Calculated properties

We ran PBEsol+SOC on Lu3C (space group Immm) (on the lattice of Y3C) and found that its theoretical bandgap is 0.00 eV.

When Li2CaI4 (space group Cmmm) is calculated with r2SCAN meta-GGA, the ΔE$_f$ is -1.71 eV atom⁻¹.

We ran r2SCAN+D3(BJ)-ATM+SOC on ordered Cs$_{0.5}$Rb$_{0.5}$GeF$_3$ (space group Pm, #6) and found that its theoretical bandgap is 4.06 eV.

We ran r2SCAN meta-GGA on Nb$_5$Mo$_3$ (space group P4/mmm, #123) ((100) plane strained biaxially by -2%) and found that its lowest optical-branch frequency at the BZ center (negative for an imaginary mode) is 50.76 cm-1.

When CuSiAsO (space group R3m, #160) is calculated with r2SCAN meta-GGA, the ρ is 4.725 g cm⁻³, the average nearest-neighbor distance is 1.938 angstrom, the unit-cell parameter a is 3.611 angstrom, the cell length c is 17.05 angstrom and the O-site bond length averaged over the 4 nearest neighbours is 2.050 angstrom.

In experiments on Ga2O3 (R-3c), the Young's modulus is 283.4 GPa (film, (0001) face, nanoindentation). In experiments on Ga2O3 (β, C2/m), the shear modulus is 88 GPa (298 K, Voigt average of measured single-crystal stiffnesses). We ran r2SCAN meta-GGA on α-Ga$_2$O$_3$ and found that its VRH shear modulus G is 101.7 GPa, its modulus of elasticity (Hill average) is 266.5 GPa, its elastic stiffness constant C$_{11}$ is 403.3 GPa, its elastic stiffness constant C$_{12}$ is 190.3 GPa, its elastic stiffness constant C$_{13}$ is 135.5 GPa and its elastic stiffness constant C$_{33}$ is 379.2 GPa.

We ran vdW-DF-cx on MgY$_3$C (space group Pm-3m, #221) and found that its density of states within about 0.2 eV of the Fermi energy is 1.356 states/eV per atom.

We ran DFT (PBEsol) on KRbLaBiSe$_4$ (space group P2/m, #10) and found that its VRH shear modulus G is 19.40 GPa, its modulus of elasticity (Hill average) is 49.09 GPa, its highest zone-center phonon frequency of the computed cell is 166.1 cm-1, its E$_{mix}$ (ref. Rb$_2$LaBiSe$_4$ and K$_2$LaBiSe$_4$, both P2/m) is 5.471 meV per atom, its polycrystalline Poisson's ratio ν (Hill average) is 0.265 and its longitudinal acoustic velocity (polycrystalline average) is 3.419 km/s.

We ran r2SCAN meta-GGA on AgAlSe$_2$ (space group P4$_2$/m, #84) and found that its K$_0$ is 11 GPa.

When SrCu2SiSe2Te2 (space group C2) is calculated with DFT (PBEsol), the electron effective mass m* is 0.38 m0.

When NaZnSeH (space group R-3m) (+1.5% biaxial strain in the (11-20) plane) is calculated with r2SCAN meta-GGA, the strain energy is 1.729 meV per atom and the average in-plane normal stress (+ tensile, − compressive) is 0.992 GPa.

When Cu3Sn (space group P63/mmc) (+2% biaxial strain in the (0001) plane, other dimensions held) is calculated with HSE06 hybrid DFT, the density of states within about 0.2 eV of the Fermi energy is 0.212 states/eV per atom, the strain energy is 8.197 meV per atom and the average in-plane normal stress (+ tensile, − compressive) is 4.308 GPa.

We ran DFT (PBEsol) on Ta$_2$HfB$_6$ (space group P6/mmm, #191) and found that its ΔE$_f$ is -0.84 eV atom⁻¹.

When Ca$_2$TeF$_2$ (space group Fmmm, #69) is calculated with DFT (PBEsol) (remark: doubtful: it relaxed to a cell whose proportions differ from the given one's by over 8%), the static ε$_r$ is 14.8.

When CH4 (space group I-43m) (at 1.5 GPa) is calculated with r2SCAN+D3(BJ) (remark: doubtful: two programs disagree under rVV10), the volume is 7.6 Å3/atom.

We ran r2SCAN meta-GGA on HgZn4SSe4 (space group R3m) (-1% biaxial strain in the (10-10) plane) and found that its lowest optical-branch frequency at the BZ center (negative for an imaginary mode) is 20.27 cm-1.